First-principles data

Compound, Space group, Case, experiment, Method, Remark, Result
tin(II) bromide (SnBr2), P-3m1, on the lattice of GeBr2, "unstrained SnBr2 (Pnma): band gap 3.4 eV (powder, 300 K, diffuse reflectance)", hybrid DFT (HSE06), -, calculated smallest direct gap 2.531 eV
keatite (silica), -, -3% uniaxial strain along [110], "unstrained SiO2 (P42/mnm): optical gap 8.75 eV (single crystal, 290 K, optical absorption threshold)", DFT (r2SCAN), -, calculated smallest direct gap 6.295 eV
C14H12CoN2O10, P-1, at 2 GPa, "C14H12CoN2O10 (P-1) at ambient pressure: volume 9.77 Å³/atom (293 K, diffraction)", r2SCAN+rVV10, -, volume 8.4 Å³/atom
ordered Al0.5Ga0.5Se, Cm, on the lattice of AlGaTe2, -, PBEsol0, -, calculated band gap 1.58 eV
ScZrTaO6, P42nm, at 15 GPa, -, hybrid DFT (HSE06), -, calculated band gap 4.81 eV
Yb2NiPdSb2, P-4m2, -, -, DFT-PBEsol, without LO-TO splitting, highest zone-center phonon 158 cm-1
MgPtO3, P6322, -, -, DFT-PBEsol, -, bulk modulus 118 GPa
Y2Ni2Ga3, C2/m, +3% shear strain between [010] and [001], -, DFT (r2SCAN), -, mean distance to the nearest neighbour 2.555 Å; shortest distance from Ni to its first shell of neighbours 2.441 Å; longest distance from Ni to its first shell of neighbours 3.009 Å